Calculated properties

| crystal | symmetry | case | theory | remark | calculated bandgap [eV] | experiment |
|---|---|---|---|---|---|---|
| Ni<sub>5</sub>Sn | Cmmm | +2% (001) biaxial strain | DFT (LDA) | - | 0.00 | - |
| Mn4Fe2AlGa | Pmmm | - | PBEsol+DMFT | - | 0.00 | - |
| AgGaSe<sub>2</sub>O<sub>8</sub> | C2/m | - | HSE12s | - | 3.71 | - |
| NiCo<sub>6</sub>Ge | P-6m2 | -1.5% (0001) biaxial strain | DFT-PBEsol | - | 0.00 | - |
| CdClI | P2<sub>1</sub>/m | +3.6% [001] uniaxial strain, lateral dimensions fixed | GLLB-SC | - | 3.77 | - |
| NaFeClBr3 | P1 | - | DFT-PBEsol | - | 1.15 | - |
| ordered In<sub>0.5</sub>GaAl<sub>0.5</sub>PN | P2 | uniaxial strain ε = +2% along [010] | DFT-PBEsol | - | 0.00 | - |
| Nb<sub>3</sub>Ru | Pm-3n | - | hybrid DFT (HSE06) | - | 0.00 | - |
| MoTaS2Se2 | P-6m2 | -1.6% biaxial strain in the (0001) plane | r2SCAN+D3(BJ) | - | 0.00 | - |
| silver chromium thiophosphate (AgCrP<sub>2</sub>S<sub>6</sub>) | P2/c | - | hybrid DFT (HSE06) | not the ground state | 2.07 | optical gap 1.32 eV (300 K, absorption onset from transmission and reflection) |
| magnesium orthogermanate (Mg<sub>2</sub>GeO<sub>4</sub>) | I-42d | +3% biaxial (001) strain at constant perpendicular cell length | DD-r2SCANH | - | 6.65 | Mg2GeO4 (spinel, Fd-3m): optical gap 5.1 eV (film, spectroscopic ellipsometry) |
| Zr<sub>4</sub>NiPd<sub>3</sub>Sb<sub>4</sub> | Fmm2 | - | r2SCAN+rVV10 | - | 0.00 | - |